Simulation summary

Task: estimate the vdW-DF-cx result for Zr2Pt2Te2SSe5 (space group Pm) (remark: doubtful: it includes the strain energy of another functional's geometry).
Answer: mixing enthalpy with respect to Pm Zr<sub>2</sub>Pt<sub>2</sub>S<sub>3</sub>Se<sub>5</sub> and Pm Zr<sub>2</sub>Pt<sub>2</sub>Te<sub>3</sub>Se<sub>5</sub> 19.53 meV atom⁻¹

Task: estimate the MACE-MPA-0 (machine-learned potential) result for alpha-PbCl2-type MnF<sub>2</sub> (remark: not the ground state).
Answer: volume 11.9 Å³/atom
As measured, MnF2 (P42/mnm) has a volume of 13.11 Å³/atom (diffraction).

Task: estimate the rev-vdW-DF2 result for Ga<sub>6</sub>TeSe<sub>2</sub>S<sub>3</sub> (space group P3m1).
Answer: computed electronic gap between occupied and empty levels 0.000 eV

Q: What does SCAN give for a nanosheet of SnBiSe (space group P3m1) (N = 2 layers) (remark: doubtful)?
A: The work function φ is 3.49 eV.

Task: estimate the PBE0@PBE result for the zinc-blende AlAs(1 1 0) surface (space group F-43m) (film 6.0 angstroms in thickness).
Answer: computed E<sub>gap</sub> 1.64 eV
Experiment gives bulk AlAs (zincblende, F-43m) a band gap of 2.13 eV (300 K).

Task: estimate the HSE06 result for a (10-10) film of Fe3Ga (about 13 Å thick).
Answer: magnetic moment per atom 2.02 μB/atom

Task: estimate the PBEsol result for a neutral Si vacancy in Y<sub>2</sub>Rh<sub>3</sub>Si (space group R-3m) (24-atom cell, chemical potentials of the pure elements).
Answer: formation energy 3.72 eV

Task: estimate the rev-vdW-DF2 result for the (010) surface of La2WMoC3 (space group Cm) (6.8 Å film).
Answer: work function φ 3.15 eV